Calculated properties

compound  symmetry  system  experiment  theory  remark  result
Co2PdNi  P21/m  -  -  EAM (force field)  -  cell volume per atom 12.2 A^3/atom
W3Mn  Pm-3n, No. 223  at the lattice parameters of W3Re  -  DFT (PBEsol)  -  magnetic moment per atom 0.21 μB per atom
FeSi-type RuSi  P213  -  band gap 0.31 eV (activated resistivity)  DFT (PBEsol)  -  theoretical bandgap 0.22 eV
antiperovskite Fe3RhN  -  (001)-plane biaxial strain: +0.5%  unstrained Fe3RhN (Pm-3m): net moment 1.66 μB/atom (from the saturation magnetisation)  LDA (VWN)  -  magnetic moment per atom 1.64 μB per atom
NiCuAl6  P-6m2, No. 187  -  -  DFT-LDA  -  lattice parameter a 4.194 Å; unit-cell parameter c 7.576 Å; mass density 4.088 g/cm3; average nearest-neighbor distance ⟨dNN⟩ 2.441 Å
In3P2Sb  Imm2, No. 44  under +6.75% shear between [010] and [100]  -  DFT (PBEsol)  -  average nearest-neighbor distance ⟨dNN⟩ 2.589 Å; shortest P–neighbor distance in the first coordination shell 2.551 Å; longest center-to-vertex distance in the P coordination polyhedron 2.583 Å
hcp Rh  P63/mmc  -  Rh (Fm-3m): volume 13.75 Å³/atom (diffraction)  PET-OMAD-S (machine-learned potential)  -  cell volume per atom 13.5 A^3/atom
HfZr2TiO8  C222, No. 21  (001)-plane biaxial strain: -3%  -  PET-OMat-S (machine-learned potential)  -  E(ε) − E(0) 14.36 meV per atom; direction-averaged in-plane stress σip (positive for tension) -5.605 GPa
ZrHfGe2  Immm, No. 71  -  -  PET-OMat-S (machine-learned potential)  -  cell volume per atom 19.2 A^3/atom
TiSe2O6  P21/c, No. 14  (100)-plane biaxial strain: -1.5%  -  DFT (PBE)  -  min. optical phonon freq. at Γ (imag. as negative) 28.59 cm-1
PZT 50/50  Pmm2, No. 25  (010)-plane biaxial strain: +1.5%  -  DFT (r2SCAN)  -  theoretical minimum direct band gap 2.739 eV
RuPd  P4/mmm, No. 123  at the lattice parameters of MnPd  -  PW91  -  mean density of states in a window of roughly ±0.4 eV centred on EF 1.478 states/eV per atom
ZrOS  I-4m2  -  -  SevenNet-0 (machine-learned potential)  without LO-TO splitting  top zone-centre optical mode 505 cm-1
tin(II) sulfide  P63/mmc, No. 194  -  -  DFT-LDA  -  mean density of states in a window of roughly ±0.2 eV centred on EF 0.214 states/eV per atom; average band velocity magnitude at EF 6.846 10⁵ m/s; ΔE relative to Pnma 122.9 meV per atom
Heusler LuCu2In  Fm-3m  -  volume 17.24 Å³/atom (diffraction)  RPBE  -  cell volume per atom 18.3 A^3/atom
HT-LCO  -  +4.5% [0001] uniaxial strain  -  SevenNet-0 (machine-learned potential)  -  E(ε) − E(0) 5.320 meV per atom; uniaxial stress (tension positive) 4.834 GPa
hexagonal WSi2  P6222  -3% biaxial strain in the (0001) plane  WSi2 (hexagonal, P6222): band gap 0.4 eV (film, thermal gap from intrinsic region above 800 K, metastable phase, sheet resistivity vs temperature)  hybrid DFT (HSE06)  -  theoretical bandgap 0.72 eV
SiO2  P6322  +0.75% biaxial strain in the (11-20) plane  -  DFT (PBE)  -  E(ε) − E(0) 0.985 meV per atom; direction-averaged in-plane stress σip (positive for tension) 1.337 GPa
aluminium tantalate  C2/m, No. 12  (001)-plane biaxial strain: -3.6%  -  PET-OMAD-S (machine-learned potential)  -  E(ε) − E(0) 40.42 meV per atom; direction-averaged in-plane stress σip (positive for tension) -15.89 GPa
W2S3Se  -  2D sheet  -  DFT (r2SCAN)  -  average nearest-neighbor distance ⟨dNN⟩ 2.428 Å; thickness between the outermost atoms 3.273 Å; lattice parameter a 3.215 Å; b 5.564 Å; mean bond length between the W site and its 6 nearest neighbours 2.442 Å
CuMnF6  P42nm, No. 102  -  -  DFT (r2SCAN)  -  magnetic moment per atom 0.25 μB per atom
LiIrGa2  Fm-3m  +1.5% biaxial strain in the (001) plane  unstrained LiIrGa2 (Fm-3m): volume 13.53 Å³/atom (diffraction)  DFT (PBEsol)  -  cell volume per atom 13.8 A^3/atom
ZrSiC2  P63mc, No. 186  at the lattice parameters of TiSiC2  -  DFT-LDA  -  theoretical minimum direct band gap 0.416 eV
Zn2SSe  P3m1, No. 156  (0001)-plane biaxial strain: -1.2%  -  DFT (PBEsol)  -  out-of-plane strain ε⊥ for the (0001) orientation 0.775 %
barium iron tantalate  P4/mmm, No. 123  under +1.5% shear between [001] and [110]  -  DFT-LDA  -  average nearest-neighbor distance ⟨dNN⟩ 2.119 Å; shortest Ba–neighbor distance in the first coordination shell 2.687 Å; longest center-to-vertex distance in the Ba coordination polyhedron 2.975 Å
wurtzite InP  P63mc  -1% uniaxial strain along [0001]  unstrained InP (F-43m): volume 25.03 Å³/atom (diffraction)  GFN1-xTB (tight binding)  -  cell volume per atom 26.6 A^3/atom
NaCl-type lanthanum antimonide  -  (001)-plane biaxial strain: +2%  -  vdW-DF2  -  E(ε) − E(0) 10.20 meV per atom; direction-averaged in-plane stress σip (positive for tension) 1.990 GPa
platinum monogermanide  F-43m, No. 216  at 4 GPa  PtGe (B31, Pnma) at ambient pressure: band gap 0 eV (a metal, no gap)  vdW-DF-C09  -  theoretical bandgap 0.00 eV
Mn3AlC  Pm-3m, No. 221  -2.4% [110] uniaxial strain  -  DFT (PBE)  -  mass density 6.236 g/cm3; average nearest-neighbor distance ⟨dNN⟩ 2.038 Å; shortest Al–neighbor distance in the first coordination shell 2.623 Å; longest center-to-vertex distance in the Al coordination polyhedron 2.715 Å; mean transverse strain ε_trans 0.672 %
ilmenite-type MnNiO3  R-3, No. 148  -  a = 4.905 Å (ilmenite, 298 K)  DFT (PBE)  not the ground state  lattice parameter a 4.959 Å; unit-cell parameter c 13.66 Å; mass density 5.533 g/cm3; average nearest-neighbor distance ⟨dNN⟩ 1.936 Å; shortest Mn–neighbor distance in the first coordination shell 1.918 Å; longest center-to-vertex distance in the Mn coordination polyhedron 1.949 Å
CdCoO2  Pmc21, No. 26  FM spin arrangement  -  DFT (r2SCAN)  -  magnetic moment per atom 0.76 μB per atom
Mg4Sn2SiGeO12  R3, No. 146  -  -  MACE-MPA-0 (machine-learned potential)  without LO-TO splitting  top zone-centre optical mode 727 cm-1